Calculated properties

compound  space group  case  theory  remark  result  observed
hexagonal Lu3H2Te3F  P-62m  -  DD-r2SCANH with spin-orbit coupling  -  lowest direct band-to-band transition energy minus band gap in DD-r2SCANH 0.49 eV  -
hexagonal KNiO3  P63/mmc  -  r2SCAN+U  the magnetic order is undecided  net magnetic moment μ 0.20 Bohr magnetons per atom  -
Ni2MnTeO6  R3  -  r2SCAN+U  -  theoretical density 6.06 g/cm³; formation energy ΔEcp relative to the most competing phases 13 meV per atom  -
hexagonal Fe3GaSe6  P63  -  r2SCAN meta-GGA  -  maximum local magnetic moment 3.49 Bohr magnetons; magnetization 0.00 T; energy of the lowest non-ferromagnetic order relative to the ferromagnetic state -301 meV per magnetic atom  -
cubic Fe2CoIr  Fm-3m  -  r2SCAN meta-GGA  -  heat of formation -0.19 eV per atom  -
MgMn4Se5  I-4  -  HSE06 hybrid DFT  -  atomic volume 25.9 Å^3/atom  -
Tl2MgPdF6  I4/mmm  -  r2SCAN meta-GGA  -  theoretical density 6.97 g/cm³; formation energy ΔEcp relative to the most competing phases 42 meV per atom; cohesive energy of the solid 3.86 eV per atom  -
hexagonal TbPtSi  P63/mmc  -  GGA-PBE  -  heat of formation -1.14 eV per atom  -
cubic Os2TaGa  Fm-3m  -  GGA-PBE  -  heat of formation -0.29 eV per atom  -
monoclinic LuBiCl6  P21/m  -  r2SCAN+D4  -  heat of formation -1.86 eV per atom  -
monoclinic FeCrO3  P21/c  transition: Néel  r2SCAN+U fit to orders  -  T_N^MF (total-energy mapping) 684 K; θCW (fit to energies of magnetic configurations) -778 K  -
tetragonal LiSi  I41/a  -  GGA-PBE  -  theoretical density 1.86 g/cm³; formation energy ΔEcp relative to the most competing phases -10 meV per atom; cohesive energy of the solid 3.29 eV per atom; density of states at the Fermi level 0.03 per eV per atom  density 1.852 g/cm³
layered LiCrO2  -  -  spin-polarised G0W0 from HSE06  -  HSE06+G0W0 offset of the lowest empty d level above the conduction band minimum 0.00 eV  -
orthorhombic SrCaCu  Pnma  -  GGA-PBE  -  atomic volume 32.3 Å^3/atom  -
rhombohedral Na2Ti(BO3)2  R-3m  -  r2SCAN+rVV10  -  heat of formation -2.71 eV per atom  -
RbBiIn2O6  P63/m  -  r2SCAN meta-GGA  -  shear elastic modulus 23 GPa; tensile modulus 60 GPa  -
cubic CsGeBr3  -  -  r2SCAN+rVV10  -  net magnetic moment μ 0.00 Bohr magnetons per atom  -
tetragonal KCuZn2S3  P42/mmc  element: K  PBEsol, harmonic  -  PBEsol frequency of the lowest zone-center optical mode (imaginary given as negative) 35 1/cm; PBEsol maximum zone-center phonon frequency without the nonanalytic term 395 1/cm; lowest cell-doubling zone-boundary phonon frequency from PBEsol (imaginary frequencies given as negative) 10 1/cm; GGA-PBEsol frequency of the leading phonon instability (negative, 0 if absent) 0 1/cm; maximum phonon frequency (PBEsol) 395 1/cm; average phonon frequency (PBEsol) 170 1/cm  -
monoclinic LiSO3F  C2/m  -  r2SCAN+rVV10  -  area-normalized exfoliation energy 15.0 meV Å⁻²  -
BaThI6  R3  -  r2SCAN meta-GGA  -  heat of formation -1.64 eV per atom  -
Mn6Ir2Au2Al  I4/mmm  -  r2SCAN meta-GGA  -  maximum local magnetic moment 3.86 Bohr magnetons; magnetization 0.00 T; magnitude of the spin polarization at the Fermi level 0.0 %; energy of the lowest non-ferromagnetic order relative to the ferromagnetic state -331 meV per magnetic atom  -
rhombohedral Ti2B2C  R-3m  -  r2SCAN meta-GGA  -  theoretical density 4.68 g/cm³; formation energy ΔEcp relative to the most competing phases 9 meV per atom; cohesive energy of the solid 6.93 eV per atom; density of states at the Fermi level 0.10 per eV per atom  -
hexagonal LiTaO2  P63/mmc  -  GGA-PBE  -  atomic volume 9.7 Å^3/atom  -
Na3La2(BO3)3  C2  -  r2SCAN meta-GGA  -  atomic volume 12.5 Å^3/atom  -
orthorhombic NaNiF3  Cmcm  -  r2SCAN+U  -  heat of formation -2.60 eV per atom  -
tetragonal GeSi2O6  I-42d  -  an optimally tuned hybrid with spin-orbit coupling  -  computed Eg 9.39 eV  -
LiBC  P63/mmc  -  diffusion Monte Carlo on cohesion (with LDA's fixed nodes, against r2SCAN)  -  DMC correction to E_coh -0.07 eV per atom  -
monoclinic ordered K0.5Na0.5CuO2  P21/m  -  r2SCAN+rVV10  -  computed Eg 1.00 eV  -
Y2Cu2O5  I41/amd  -  r2SCAN meta-GGA  -  heat of formation -2.22 eV per atom  Y2Cu2O5 (Pna21): formation enthalpy -2210 kJ/mol, or -2.545 eV/atom (powder, 298.15 K)
MgInF3  Pm-3m  -  r2SCAN meta-GGA  -  atomic volume 13.5 Å^3/atom  -
tetragonal Au(BF4)F  P4/n  -  r2SCAN meta-GGA  -  theoretical density 5.50 g/cm³; formation energy ΔEcp relative to the most competing phases 28 meV per atom; cohesive energy of the solid 4.12 eV per atom  -
monoclinic Ag2MnO2  C2/m  -  HSE06 hybrid DFT  -  maximum local magnetic moment 3.29 Bohr magnetons; magnetization 0.03 T; energy of the lowest non-ferromagnetic order relative to the ferromagnetic state -3 meV per magnetic atom  -